Mg15AlTe8Se8 (Cm) by HSEsol => theoretical E_gap 1.4 eV
ScAsO3 (Pnma) by HSE06 => theoretical E_gap 3.3 eV
Mg4NiTe4 (R3m) by HSE06 => theoretical E_gap 1.4 eV
Ag3Al5S9 (Cc) by HSE06 => theoretical E_gap 3.0 eV
Bi2Te3 (P-31c) by HSE06 => theoretical E_gap 1.1 eV [experimental value: Bi2Te3 (R-3m): band gap 0.13 eV (298 K)]
Cu3Se2 (Ia-3d), no spin by r2SCAN => theoretical E_gap 0.0 eV
Sc3Hf2Pt2Cu3Sn5 (C2) by r2SCAN => theoretical E_gap 0.1 eV
ZnTe (Pa-3) by HSE06 => theoretical E_gap 1.3 eV [experimental value: ZnTe (F-43m): band gap 2.39 eV (2 K)]
Ta3Ga2N (P4132) by r2SCAN => theoretical E_gap 0.0 eV
MgCdTa4O12 (Cmmm) by HSE06 => theoretical E_gap 4.4 eV
YBi3O6 (R-3) by HSE06 => theoretical E_gap 3.7 eV
LaLu3Cr6O24 (P-1) by r2SCAN => theoretical E_gap 2.8 eV
Nd2GeO4 (C2/m) by HSE06 (remark: 4f levels left out) => theoretical E_gap 2.0 eV
Ba9H2F16 (I4/mmm) by HSE06 => theoretical E_gap 4.3 eV
BiIn2O3F3 (P2_1/c) by DD-RSH-CAM with spin-orbit coupling => theoretical E_gap 4.6 eV
TmAu2Cd (Fm-3m) by r2SCAN (remark: 4f levels left out) => theoretical E_gap 0.0 eV
Sr2AlV2O9 (P21/m) by r2SCAN+U => theoretical E_gap 0.9 eV
Pa2SnO6 (I4/mmm) by r2SCAN => theoretical E_gap 1.6 eV
CdI2-type SnSe2 by QSGW => theoretical E_gap 1.7 eV [experimental value: band gap 1.31 eV (indirect absorption edge at 5-300 K)]
ThSiPO2N3 (P2_1/c) by HSE06 => theoretical E_gap 4.8 eV
cubic Y2O3 (Ia-3) by DD-RSH-CAM with spin-orbit coupling => theoretical E_gap 7.0 eV [experimental value: band gap 5.5 eV]
Hf3TiO2(AsO4)4 (Cm) by HSE06 => theoretical E_gap 5.1 eV
AcP (P63/mmc) by HSE06 => theoretical E_gap 0.7 eV
RbGeBr3 (R3m) by HSE06+D3 => theoretical E_gap 1.2 eV [experimental value: RbGeBr3 (perovskite): band gap 2.74 eV]
Ba3Lu3H2O6F (C2) by DD-r2SCANH with spin-orbit coupling => theoretical E_gap 6.5 eV
ThB2O5 (P2_1/c) by HSE06 => theoretical E_gap 6.7 eV
Ba26YO26N (P-3m1) by r2SCAN => theoretical E_gap 1.2 eV
MnCr22VO72 (Pm) by HSE06 => theoretical E_gap 0.9 eV
La2MgMnO6 (P21/c) by r2SCAN+U => theoretical E_gap 3.0 eV
RbKCuP (P2_1/m) by HSE06 => theoretical E_gap 1.9 eV
HgZnSe2 (I-42d) by DD-r2SCANH with spin-orbit coupling => theoretical E_gap 1.0 eV
NiCuIn3 (P3m1) by r2SCAN+rVV10 => theoretical E_gap 0.0 eV